Computed values

MACE-MPA-0 (machine-learned potential) run on cubic ZrPdSn (F-43m, No. 216), (111) in-plane biaxial strain of -0.75% (remark: without LO-TO splitting) finished: top optical phonon = 181 cm⁻¹
DFT (PBE) run on orthorhombic TbLaMn8C2 (Amm2, No. 38) finished: energy of formation = 0.0 eV per atom
DFT (PBEsol) run on cubic GeTiO3 (Pm-3m, No. 221) finished: lattice constant a = 3.839 Å, density = 4.946 g/cm³, mean distance to the nearest neighbour = 2.078 Å
HSE06@PBE run on PbSi2N4 (P21/m) finished: computed band gap = 2.2 eV
DFT (PBEsol) run on B2 W0.5Mo0.5 (Pm-3m, No. 221) finished: volume = 15 Å³ per atom
DFT (r2SCAN) run on Rb2Sc2Cr2O7 (P-3m1) finished: net moment = 0.5 μB per atom
DFT (PBE) run on alpha-CsPbI3 (Pm-3m, No. 221) finished: energy of formation = -1.2 eV per atom [expt.: CsPbI3 (Pnma): formation enthalpy = -538.9 kJ/mol (solution calorimetry in DMSO)]
hybrid DFT (HSE06) run on hexagonal ordered GaTe0.5Se0.5 (P-6m2, No. 187), (0001) in-plane biaxial strain of -2.4% finished: computed band gap = 1.4 eV [expt.: GaTe0.5Se0.5 (alloy, monoclinic, C2/m): band gap = 1.8 eV (nanostructure, photoluminescence)]
DFT (PBEsol) run on fluorite-type AuGa2 finished: lowest optical phonon at the zone centre (negative if imaginary) = 145.7 cm⁻¹
DFT (r2SCAN) run on α-Li3Sb, pressure: 3 GPa finished: volume = 18 Å³ per atom [expt.: Li3Sb (P63/mmc) at ambient pressure: volume = 19.88 Å³/atom (diffraction)]
DFT (PBEsol) run on cubic Pd (Fm-3m, No. 225) finished: density of states within about 0.2 eV of the Fermi level = 2.115 states/eV per atom, mean Fermi velocity = 2.982 10⁵ m/s, shear modulus (Hill average) = 54.04 GPa, Young's modulus (Hill average) = 149.1 GPa, elastic constant C11 = 247.2 GPa, elastic constant C12 = 184.2 GPa [expt.: shear modulus = 43.6 GPa (fcc, 298 K, annealed), Young's modulus = 121 GPa (fcc, 293 K, dynamic), C11 = 226.2 GPa (280 K), C12 = 176.1 GPa (fcc)]
DFT (r2SCAN) run on cubic Cu2AgSn (Fm-3m, No. 225) finished: density of states within about 0.2 eV of the Fermi level = 0.206 states/eV per atom, mean Fermi velocity = 13.02 10⁵ m/s
rVV10+U run on orthorhombic KLaTi2O6 (Amm2, No. 38) finished: volume = 12 Å³ per atom
DFT (r2SCAN) run on monoclinic Ga3AsP2O12 (C2, No. 5) (remark: without LO-TO splitting) finished: top optical phonon = 1184 cm⁻¹
MACE-MPA-0 (machine-learned potential) run on orthorhombic PbSiGe2 (Pmm2, No. 25) finished: volume = 27 Å³ per atom
DFT-LDA run on MnCu2Al Heusler alloy finished: volume = 12 Å³ per atom [expt.: volume = 13.17 Å³/atom (diffraction)]